Compound  Space group  Theory  Result  expt.
Pt5FeMg2  Pbam, no. 55  r2SCAN meta-GGA  stiffness matrix element C11 309 GPa; stiffness matrix element C12 98.4 GPa; stiffness matrix element C13 155 GPa; stiffness matrix element C22 301 GPa; stiffness matrix element C23 160 GPa; stiffness matrix element C33 245 GPa  -
InZn3CuS5  P1, no. 1  r2SCAN meta-GGA  stiffness matrix element C45 0.1 GPa; stiffness matrix element C46 0.0 GPa; stiffness matrix element C56 0.0 GPa  -
MgIn3Bi2  I41/amd  r²SCAN+rVV10  stiffness matrix element C11 41.3 GPa; stiffness matrix element C12 41.0 GPa; stiffness matrix element C13 28.2 GPa; stiffness matrix element C33 32.5 GPa; stiffness matrix element C44 3.8 GPa; stiffness matrix element C66 15.4 GPa  -
Zr2PdCu  Amm2  r2SCAN meta-GGA  stiffness matrix element C11 200 GPa; stiffness matrix element C12 115 GPa; stiffness matrix element C13 113 GPa; stiffness matrix element C22 165 GPa; stiffness matrix element C23 104 GPa; stiffness matrix element C33 204 GPa  -
PtYGe2  Immm, no. 71  r2SCAN meta-GGA  stiffness matrix element C44 73.0 GPa; stiffness matrix element C55 39.8 GPa; stiffness matrix element C66 56.9 GPa  -
PtCs2Se2  Immm, no. 71  r²SCAN+rVV10  stiffness matrix element C44 14.2 GPa; stiffness matrix element C55 3.9 GPa; stiffness matrix element C66 26.9 GPa  -
W2CuDyO8  P-1, no. 2  r2SCAN meta-GGA  stiffness matrix element C24 4.5 GPa; stiffness matrix element C25 12.0 GPa; stiffness matrix element C26 -39.7 GPa; stiffness matrix element C34 6.0 GPa; stiffness matrix element C35 -16.2 GPa; stiffness matrix element C36 -22.6 GPa  -
Zn4Rh5Hf  P4/mmm, no. 123  r2SCAN meta-GGA  stiffness matrix element C11 268 GPa; stiffness matrix element C12 155 GPa; stiffness matrix element C13 146 GPa; stiffness matrix element C33 290 GPa; stiffness matrix element C44 88.8 GPa; stiffness matrix element C66 110 GPa  -
Y3CTe  Cmcm, no. 63  r2SCAN meta-GGA  stiffness matrix element C11 161 GPa; stiffness matrix element C12 39.1 GPa; stiffness matrix element C13 39.3 GPa; stiffness matrix element C22 89.6 GPa; stiffness matrix element C23 60.6 GPa; stiffness matrix element C33 159 GPa  -
V2TaO6  P1, no. 1  r²SCAN+U  stiffness matrix element C45 8.8 GPa; stiffness matrix element C46 -1.2 GPa; stiffness matrix element C56 10.4 GPa  -
stannite SnMnCu2Se4  -  r2SCAN meta-GGA  stiffness matrix element C11 77.6 GPa; stiffness matrix element C12 53.5 GPa; stiffness matrix element C13 51.0 GPa; stiffness matrix element C33 79.4 GPa; stiffness matrix element C44 29.4 GPa; stiffness matrix element C66 32.5 GPa  -
SnSrSiO5  C2/c, no. 15  r2SCAN meta-GGA  stiffness matrix element C44 12.5 GPa; stiffness matrix element C55 80.5 GPa; stiffness matrix element C66 54.9 GPa; stiffness matrix element C15 42.5 GPa; stiffness matrix element C25 3.0 GPa; stiffness matrix element C35 -21.0 GPa  -
TaGe  P213, no. 198  r2SCAN meta-GGA  stiffness matrix element C11 343 GPa; stiffness matrix element C12 110 GPa; stiffness matrix element C44 88.2 GPa  -
Ti5S2  C2/c  r2SCAN meta-GGA  stiffness matrix element C44 75.1 GPa; stiffness matrix element C55 65.1 GPa; stiffness matrix element C66 53.9 GPa; stiffness matrix element C15 -1.5 GPa; stiffness matrix element C25 11.3 GPa; stiffness matrix element C35 2.4 GPa  -
C8H8OS2  P21, no. 4  r²SCAN+rVV10  stiffness matrix element C46 0.1 GPa  -
Mg2Pd2In  P4/mbm  r2SCAN meta-GGA  stiffness matrix element C11 133 GPa; stiffness matrix element C12 79.5 GPa; stiffness matrix element C13 77.5 GPa; stiffness matrix element C33 83.6 GPa; stiffness matrix element C44 46.7 GPa; stiffness matrix element C66 25.2 GPa  -
MgMn2GaO6  P1  r²SCAN+U  stiffness matrix element C45 -6.9 GPa; stiffness matrix element C46 -1.4 GPa; stiffness matrix element C56 -19.1 GPa  -
ZnCoSc  Imma, no. 74  r2SCAN meta-GGA  stiffness matrix element C11 179 GPa; stiffness matrix element C12 68.0 GPa; stiffness matrix element C13 93.9 GPa; stiffness matrix element C22 232 GPa; stiffness matrix element C23 56.9 GPa; stiffness matrix element C33 155 GPa  -
Zr6CuSb2  P-62m  r2SCAN meta-GGA  stiffness matrix element C11 213 GPa; stiffness matrix element C12 80.5 GPa; stiffness matrix element C13 80.0 GPa; stiffness matrix element C33 167 GPa; stiffness matrix element C44 77.1 GPa  -
ZnLa3O  Cmcm, no. 63  r²SCAN+rVV10  stiffness matrix element C11 98.3 GPa; stiffness matrix element C12 37.0 GPa; stiffness matrix element C13 43.3 GPa; stiffness matrix element C22 81.2 GPa; stiffness matrix element C23 40.9 GPa; stiffness matrix element C33 103 GPa  -
cubic CdRbF3  -  r2SCAN meta-GGA  stiffness matrix element C11 125 GPa; stiffness matrix element C12 36.2 GPa; stiffness matrix element C44 18.4 GPa  C11 109.6 GPa, C12 37.3 GPa, C44 20.4 GPa
Mn4CrS8  R-3m  r2SCAN meta-GGA  stiffness matrix element C11 124 GPa; stiffness matrix element C12 37.0 GPa; stiffness matrix element C13 32.6 GPa; stiffness matrix element C33 92.5 GPa; stiffness matrix element C44 35.6 GPa; stiffness matrix element C14 -2.4 GPa  -
CdAuLa  P-62m, no. 189  r2SCAN meta-GGA  stiffness matrix element C11 102 GPa; stiffness matrix element C12 55.2 GPa; stiffness matrix element C13 65.6 GPa; stiffness matrix element C33 86.7 GPa; stiffness matrix element C44 32.3 GPa  -
Nb2NiSe2S4  C2/m  r²SCAN+rVV10  stiffness matrix element C11 40.8 GPa; stiffness matrix element C12 12.3 GPa; stiffness matrix element C13 22.3 GPa; stiffness matrix element C22 179 GPa; stiffness matrix element C23 33.4 GPa; stiffness matrix element C33 166 GPa  -